Computed values

r2SCAN gives B35 FeGe a B0 of 116 GPa. In experiments on it, the bulk modulus is 135 GPa (hexagonal kagome parent cell, single crystal, high-pressure single-crystal XRD). r2SCAN predicts that the (332) surface of Zr2Si in I4/mcm has a vacuum work function of 3.9 eV. r2SCAN predicts that the magnesium boride MgB7 in Imma, orthorhombic has a B0 of 190 GPa. r2SCAN+rVV10 predicts that Be2TeSe in I-42d has a density of 4.73 g cm⁻³, an E_hull (compound itself excluded from the hull) of 27 meV per atom and a cohesive energy of 3.91 eV/atom. band alignment in G0W0 (on r2SCAN's bands) gives the (001) surface of TbBi2O4Cl in P4/mmm (remark: 4f levels left out) an IP (G0W0) of 7.97 eV and a G0W0 electron affinity of the most stable surface of 5.14 eV. HSE06 predicts that V6O11 in P-1 has a calculated smallest direct band-gap energy Eg,dir of 1.25 eV, a density of 4.69 g cm⁻³ and an E_hull (compound itself excluded from the hull) of 21 meV per atom. r2SCAN+rVV10 predicts that a (110) slab of yttrium boride YB12 in Fm-3m, cubic has a vacuum work function of 3.6 eV. As measured, YB12 (Fm-3m) has a work function of 4.6 eV. r2SCAN predicts that the tantalum rhodium hydride Ta2RhH2 in I4/mmm, tetragonal has a net magnetization of 0.0 μB/atom. r2SCAN gives a (114) slab of zirconium silver silicide ZrAg2Si2 in I4/mmm, tetragonal a vacuum work function of 4.3 eV. r2SCAN+rVV10, with faces that a learned potential relaxed and DFT didn't predicts that the magnesium mercury cadmium telluride MgHg2CdTe4 in I-42m, tetragonal (face: (1 0 0)) has an E_form of a 5 nm particle from MLFF-relaxed slabs not re-relaxed in DFT of -0.362 eV/atom. r2SCAN+rVV10 predicts that Mg4AgIn7 intermetallic in C2/m, monoclinic has a cell volume per atom of 23 Å³ per atom. r2SCAN predicts that the scandium magnesium oxide Sc9Mg3O2 in P-3m1, trigonal has a cell volume per atom of 20 Å³ per atom.